DFT results

Compound; Space group; Functional; Result; lab value
ScTc2; Fd-3m, cubic; anisotropic Eliashberg theory in r2SCAN; Tc (anisotropic Eliashberg, r2SCAN) 13.6 K; ScTc2 (P63/mmc): superconducting temperature = 10.9 K
Ba8Pd3Pt2; C2/m, monoclinic; r2SCAN; magnetic moment 0.00 Bohr magnetons per atom; -
GaAlSb2; I-42d; r2SCAN+rVV10; "ρ_calc 4.90 g cm⁻³; formation energy with respect to competing phases 3 meV/atom; crystal binding energy relative to isolated atoms 3.30 eV/atom"; -
diselenium pentoxide (Se2O5); P2_1/c, monoclinic; r2SCAN+D4; B0 21 GPa; -